Calculated properties

orthorhombic Au2 Ba1 Ge1 Te4 in I222, (010) slab, 15.9-Å-thick slab by LDA -> valence band maximum below the vacuum level 5.48 eV
monoclinic Bi4 S1 Se1 Te4 in P2/m by LDA (remark: doubtful: the gap is so narrow that the bands may be inverted) -> reciprocal of the direction-averaged inverse hole effective mass 0.136 m0
rhombohedral Al1 O6 Y3 in R-3, neutral Va(O) defect (next to 1 Al), 40-atom supercell by PBEsol -> theoretical largest Eg near the Fermi energy 2.729 eV, theoretical occupied-unoccupied gap 1.511 eV
In4 S1 Se3, neutral Va(In) defect (site 8 of 8) in a sheet, 32-atom supercell by r2SCAN+rVV10 (remark: doubtful) -> valence band maximum below the vacuum level 5.96 eV
monoclinic Au1 Cu4 Si1 in C2/m, neutral Si(Au) defect, 24-site supercell, all Δμ = 0 relative to the elemental phases by MACE-MPA-0 (machine-learned potential) -> formation energy E_f 0.02 eV
tetragonal Co2 La2 Mg1 in P4/mbm, Rh(Co) defect, 1 of 12 replaced by HSE06 (remark: doubtful: the cells may be in different spin or electronic states, so their differences needn't come from the stated change) -> substitution energy E_sub -12.17 eV
Sr2Ir in Fm-3m, (110) surface, 10.1 Å film by r2SCAN+D3(BJ)-ATM -> electronic DOS in a window of about ±0.2 eV centered on the Fermi energy 0.946 states/eV per atom
Ni3Au2CuSn6 in P-3m1 by r2SCAN -> electronic DOS in a window of about ±0.4 eV centered on the Fermi energy 0.408 states/eV per atom
MgZn2S2Se in Imm2, (100) surface, 3.9 Å film by rev-vdW-DF2 -> valence band maximum below the vacuum level 6.26 eV
tetragonal Cu2 Er1 Si2 in I4/mmm, (100) slab, 3.9-Å-thick slab by SOGGA -> electronic DOS in a window of about ±0.2 eV centered on the Fermi energy 1.834 states/eV per atom, near-EF spin polarization -77.65 %, largest atomic spin magnetic moment 2.464 Bohr magnetons
tetragonal Al1 Ga1 In2 Sb4 in P-4m2, Zn(Ga) defect, 1 of 4 replaced by r2SCAN-L (remark: doubtful: it includes the strain energy of another functional's geometry) -> substitution energy E_sub 0.47 eV
RuAl2 in Fddd, (001) surface, 11.0 Å film by HSE12s -> theoretical energy gap 0.00 eV [observed: bulk RuAl2 (Fddd): band gap = 0.3 eV (polycrystal, 95% dense, Arrhenius fit of resistivity above 500 K)]
monoclinic Cs2 Se4 Sr1 Zn2 in C2/m by r2SCAN -> ΔEf -1.41 eV/atom
delafossite ScCuO2 in R-3m, As(O) defect, 7.14% As-doped by LC-ωPBE (remark: doubtful) -> theoretical largest Eg near the Fermi energy 5.462 eV [observed: undoped ScCuO2 (3-layer polytype, R-3m): optical gap = 3.88 eV (powder, UV-vis absorption spectra)]
monoclinic Al1 Ga1 N4 Sc2 in Cm, B(Al) defect, 1 of 4 replaced by r2SCAN0 -> theoretical largest Eg near the Fermi energy 4.272 eV, theoretical occupied-unoccupied gap 4.272 eV
Nb3Ru5B2 in P4/mbm, neutral B vacancy, 40-atom cell, from the pure elements by r2SCAN -> formation energy E_f 1.86 eV
triclinic La6 Pt1 S2 Se3 in P-1, neutral Pt(La) defect (next to 2 Pt, 1 S and 3 Se), 36-site supercell, all Δμ = 0 relative to the elemental phases by SevenNet-0 (machine-learned potential) -> formation energy E_f 2.53 eV
cubic Co1 Ga1 Li1 Ta1 in F-43m by r2SCAN -> theoretical largest Eg near the Fermi energy 1.231 eV, theoretical occupied-unoccupied gap 1.231 eV
tetragonal Au1 Pt5 in P4/mmm by LDA -> electronic DOS in a window of about ±0.4 eV centered on the Fermi energy 1.321 states/eV per atom
rhombohedral Se2 Te1 in R-3m, sheet, 2L by HSE06+D3 -> energy of cleavage 0.24 J/m²
orthorhombic B3 N1 Ti3 in Cmcm, (001) slab, 7.5-Å-thick slab by HSE06 -> electronic DOS in a window of about ±0.2 eV centered on the Fermi energy 0.344 states/eV per atom
Hf2N2Se in Immm, (100) surface, 5.3 Å film by SevenNet-l3i5 (machine-learned potential) -> surface energy σ 1.54 J/m²
YSc4 in I4/mmm, (110) surface, 7.0 Å film by HISS (remark: doubtful: it includes the strain energy of another functional's geometry) -> surface energy σ 1.10 J/m²
cubic Ir1 Nb3 in Pm-3n, Sb(Nb) defect, 1 of 24 replaced by r2SCAN -> substitution energy E_sub 0.74 eV